DFT results

crystal	symmetry	case	theory	result	measured
hexagonal LaGa$_{2}$	P6/mmm	+1% uniaxial strain along [1-100]	DFT (r2SCAN)	calculated band gap E$_{g}$ 0.00 eV	unstrained LaGa2 (P6/mmm): band gap 0 eV (a metal, no gap)
orthorhombic CaLaIrAu	Amm2	-	DFT (PBEsol)	volume per atom 23.7 Å³/atom	-
rhombohedral PbHg$_{2}$ZnS$_{4}$	R3m	-	DFT (PBEsol)	volume per atom 25.6 Å³/atom	-
PtCuGaZn	F-43m	-	vdW-DF2	DOS within ~0.2 eV of E$_{F}$ 0.279 states/eV per atom; mean carrier speed at the Fermi energy 11.35 10⁵ m/s	-
zinc blende Si$_{0.5}$Ge$_{0.5}$	-	-1% uniaxial strain along [001]	DFT (r2SCAN)	volume per atom 21.2 Å³/atom	-
FeCoNi4	Pmmm	-	DFT (PBEsol)	DOS within ~0.2 eV of E$_{F}$ 0.921 states/eV per atom; electron spin polarization in an energy window around E$_{F}$ -63.37 %; largest local spin magnetic moment μ$_{spin}$ 2.600 Bohr magnetons	-
CaPb2O5	P-1	-	DFT (PBEsol)	volume per atom 14.8 Å³/atom	-
orthorhombic Ca$_{2}$Cu	Pnma	-	DFT (LDA)	volume per atom 26.9 Å³/atom	-
monoclinic VAu$_{4}$	C2/m	+2.4% shear strain between [010] and [100]	hybrid DFT (HSE06)	magnetization M 0.00 μB per atom	unstrained VAu4 (I4/m): saturation moment per atom 0.2013 μB (pulsed-field magnetization)
Mo3GaC2	P63/mmc	on the lattice of Cr3GaC2	AM05	DOS within ~0.4 eV of E$_{F}$ 0.571 states/eV per atom	-
cubic Cs$_{2}$RbCrF$_{6}$	Fm$\bar{3}$m	-	DFT (r2SCAN)	volume per atom 19.3 Å³/atom	-
orthorhombic ordered Cs$_{0.5}$Na$_{2.5}$As	Immm	-	MACE-MPA-0 (machine-learned potential)	Hill-averaged shear modulus G$_{H}$ 5.82 GPa; Young's modulus (Voigt–Reuss–Hill average) 15.52 GPa; ν$_{H}$ 0.333; polycrystalline P-wave velocity 3.080 km s⁻¹; isotropic aggregate V$_{S}$ 1.540 km s⁻¹; Debye characteristic temperature from elastic data 159.3 K	-